Calculated properties

BaMn4O12Sr3 (R-3m, No. 166) was studied in DFT-r2SCAN, where its frequency of the lowest Γ-point optical mode equals 95 1/cm.
Measurements on Mg2Cu (Fddd) find a formation enthalpy of -26.4 kJ/mol (powder, solution calorimetry in liquid tin). Mg2Cu (Fddd) was studied in r2SCAN+rVV10, where its E_f equals -0.08 eV/atom.
Within r2SCAN+rVV10, AuAsTe (C2/c) is found to have a bulk modulus of 36 GPa.
Cr4Ga (R-3m, No. 166) (temperature: 300) was studied in DFT-r2SCAN (remark: without scattering by spins), where its LTC in the direction of easiest heat flow at 300 K from the phonon Boltzmann equation at the r2SCAN level equals 24.40 W/m-K, its isotopically pure average lattice thermal conductivity at 300 K (r2SCAN, BTE) equals 27.20 W/m-K, its κph,a (300 K, r2SCAN BTE) equals 24.40 W/m-K, its lattice thermal conductivity along the b axis at 300 K (BTE, r2SCAN) equals 24.40 W/m-K and its κL,c(300 K) from DFT (r2SCAN) + phonon BTE equals 23.36 W/m-K.
Ta2VRe2 (I4/mmm) was studied in DFT-r2SCAN, where its total magnetic moment per atom equals 0.00 Bohr magnetons per atom.
S2TlTm (R-3m, No. 166) was studied in r2SCAN+rVV10, where its density equals 7.28 g cm⁻³ and its energy above the convex hull of competing phases equals -47 meV per atom.
AsLi2Rh (F-43m, No. 216) was studied in DFT-PBEsol, where its E_f equals -0.55 eV/atom.
Within DFT-PBEsol, Y4CON2 (R-3m) is found to have a density of 5.83 g cm⁻³, an energy above the convex hull of competing phases of 59 meV per atom and an electronic density of states at the Fermi level N(EF) of 0.28 per eV per atom.
AsInS3Tl2 (P2_13, No. 198) (temperature: 300) was studied in Boltzmann equation in PET-MAD, on a structure that the potential relaxed and DFT didn't, where its MLIP-BTE average phonon linewidth normalized by frequency at 300 K equals 9.83 %.
Within DFT-HSE06, Y3ONS2 (C2/m) is found to have a calculated minimum vertical gap between the valence and conduction bands of 3.38 eV, a density of 4.44 g cm⁻³ and an energy above the convex hull of competing phases of 8 meV per atom.
Experimentally, BaTiO3 (P4mm) has a highest zone-centre phonon of 515 cm⁻¹ (single crystal, Raman). hexagonal barium titanium oxide was studied in r2SCANh (remark: without LO-TO splitting), where its ω_max(Γ) equals 793 1/cm.
Within DFT-r2SCAN, ordered Mg0.8Hg0.2S (I4/m, No. 87) is found to have a bulk modulus of 79 GPa.